According to r²SCAN, PbTiO2Se (P4/mmm) (on the lattice of PbTiO2S) has a mean distance to the nearest neighbour of 2.237 Å and a mean distance from the Se site to its 2 nearest neighbours of 2.472 Å. According to r2SCAN+D4, beta-Si3N4 (P63/m) has an energy relative to the Fd-3m structure of -144.4 meV/atom. According to PBE+D3(BJ), Nb1 S2 Se2 W1 (P6̄m2, hexagonal) (uniaxial [0001] strain of -1.5%) has a volume of 18.9 Å³ per atom. At the PET-OMat-S+D3(BJ) (machine-learned potential) level, W2SSe3 (P3m1) (-1% uniaxial strain along [1-100]) shows an energy relative to the unstrained cell of 1.157 meV/atom and a uniaxial stress, positive in tension of -1.938 GPa. At the PET-OMAD-S (machine-learned potential) level, Au1 Pt1 (P6̄m2, hexagonal) (biaxially strained by +2.25% in the (0001) plane) shows an energy relative to the unstrained cell of 14.44 meV/atom and a mean in-plane stress, positive in tension of 5.862 GPa. According to PET-MAD-S 1.6 (machine-learned potential), ordered W₀.₅Mo₀.₅N (P6₃/mmc, hexagonal) (biaxially strained by +1.6% in the (0001) plane) has an energy relative to the unstrained cell of 8.885 meV/atom and a mean in-plane stress, positive in tension of 8.594 GPa. According to PET-OMat-S (machine-learned potential), Fe6 Si6 Zr1 (Cmmm, orthorhombic) (uniaxial [11̄00] strain of +0.75%) has a volume of 12.4 Å³ per atom. At the HSE06 level, GeSiN2O (Cm) shows a calculated band gap of 5.21 eV. According to GGA-PBEsol, BaZrO₃ (barium zirconate) (I4/mcm, tetragonal) (uniaxial [001] strain of -1.5%) has an energy relative to the unstrained cell of 2.991 meV/atom and a uniaxial stress, positive in tension of -4.362 GPa. At the GGA-PBE level, Cu1 Ni1 (P4/nmm, tetragonal) shows a density of states within about 0.2 eV of the Fermi level of 1.064 states/eV per atom, a mean Fermi velocity of 2.677 10⁵ m/s, a spin polarisation near the Fermi level of -57.74 % and a largest spin moment on one atom of 0.406 μB. According to GGA-PBE, a freestanding sheet of SnSe (tin selenide) (+2.25% equibiaxial in-plane strain) has an energy relative to the unstrained cell of 6.020 meV/atom and a mean in-plane stress, positive in tension of 0.924 N/m. At the MACE-MPA-0 (machine-learned potential) level, ordered MgS₀.₅Se₀.₅ (P4/mmm, tetragonal) (uniaxial [110] strain of +0.75%) shows an energy relative to the unstrained cell of 0.349 meV/atom and a uniaxial stress, positive in tension of 0.761 GPa. According to PET-OMat-S (machine-learned potential), ordered Sn₀.₁Si₀.₄Ge₀.₅ (Cm, monoclinic) (remark: without LO-TO splitting) has a highest zone-center phonon frequency of 389 cm⁻¹. According to MACE-MPA-0 (machine-learned potential), Au1 O2 Sb1 (R3̄m, rhombohedral) has a shear modulus (Hill average) of 15.24 GPa, a Young's modulus (Hill average) of 42.76 GPa, an elastic constant C11 of 81.05 GPa, an elastic constant C12 of 54.37 GPa, an elastic constant C13 of 66.51 GPa and an elastic constant C33 of 180.7 GPa. At the GGA-PBE level, MgCd2Se3 (P63mc) shows a shear modulus (Hill average) of 14.94 GPa, a Young's modulus (Hill average) of 40.34 GPa, an elastic constant C11 of 66.22 GPa, an elastic constant C12 of 37.49 GPa and an elastic constant C13 of 31.03 GPa. According to GGA-PBE, Al2 Ga1 N4 Sc1 (Pm, monoclinic) (biaxially strained by -0.8% in the (001) plane) has an energy relative to the unstrained cell of 1.485 meV/atom and a mean in-plane stress, positive in tension of -2.409 GPa. At the SevenNet-l3i5+D3(BJ) (machine-learned potential) level, rutile SnO2 (P42/mnm) (+2% uniaxial strain along [001]) shows a lowest optical phonon at the zone centre (negative if imaginary) of 102.4 cm⁻¹. According to GGA-PBEsol, CuCrO₂ (cuprous chromite) (C2/m, monoclinic) (+2.4% [001] uniaxial strain, lateral dimensions fixed) has a largest spin moment on one atom of 2.663 μB, an energy relative to the unstrained cell of 8.068 meV/atom and a uniaxial stress, positive in tension of 10.45 GPa. Measurements on unstrained CuCrO2 (R-3m) find an ordered moment of 2.8 μB (single crystal, for Cr, 5 K, neutron diffraction). According to GFN1-xTB (tight binding), BP (Fmm2) (remark: without LO-TO splitting) has a highest zone-center phonon frequency of 917 cm⁻¹. Measurements on BP (zinc blende, F-43m) find a highest zone-centre phonon of 794 cm⁻¹ (300 K, Raman scattering). At the MACE-MPA-0 (machine-learned potential) level, ordered W₀.₇₅Mo₀.₂₅Si₂ (P2/m, monoclinic) (remark: without LO-TO splitting) shows a highest zone-center phonon frequency of 399 cm⁻¹. According to GGA-PBE, Ti2Mo2CN (I-4m2) (-1.2% biaxial strain in the (100) plane) has a volume of 12.6 Å³ per atom. According to r²SCAN, Ge2 Hf2 I1 P1 (P4mm, tetragonal) has a volume of 20.7 Å³ per atom. At the rev-vdW-DF2 level, Al1 Cd1 Ga1 S4 (I4̄, tetragonal) (biaxially strained by -1% in the (110) plane) shows a hole mass (harmonic mean over directions) of 0.490 m_e, an energy relative to the unstrained cell of 1.203 meV/atom and a mean in-plane stress, positive in tension of -0.817 GPa. According to LAK, As2 Mn1 O6 (P3̄1m, trigonal) has a largest spin moment on one atom of 4.594 μB. According to GGA-PBE, cubic CuIr₂S₄ has a density of 7.815 g/cm³, a mean distance to the nearest neighbour of 2.347 Å, a lattice constant a of 9.931 Å and a mean distance from the Ir site to its 6 nearest neighbours of 2.382 Å. Measurements on it find a density of 7.84 g/cm³ (cuproiridisite) and a = 9.847 Å (cubic spinel, diffraction). According to PBE0@PBE, Mo1 S1 Se1 (P6̄m2, hexagonal) (uniaxial [0001] strain of +1%) has a calculated smallest direct gap of 2.186 eV. According to GGA-PBEsol, Ti2Ga2SnGe (P4mm) (-2.4% biaxial strain in the (001) plane) has a volume of 17.0 Å³ per atom. At the GGA-PBE level, In1 N8 Sc4 Y3 (Pm, monoclinic) (P = 3 GPa) shows a longest distance from Sc to its first shell of neighbours of 2.423 Å and a change in volume of -1.673 %. At the optB86b-vdW level, Ge2 Si4 W3 (Cm, monoclinic) (remark: doubtful: it includes the strain energy of another functional's geometry) shows a formation energy of -0.17 eV per atom. At the GGA-PBEsol level, Al5 Co1 Cu3 (P2/m, monoclinic) (P = 4 GPa) shows a net magnetic moment of 0.03 μB per atom. According to r²SCAN, Cd1 Mg1 O3 Zn1 (P3m1, trigonal) (biaxially strained by -0.5% in the (0001) plane) has an energy relative to the unstrained cell of 0.320 meV/atom and a mean in-plane stress, positive in tension of -0.781 GPa. According to WC, B2 N1 P1 (P3m1, trigonal) has a mean electron effective mass of 0.40 electron masses.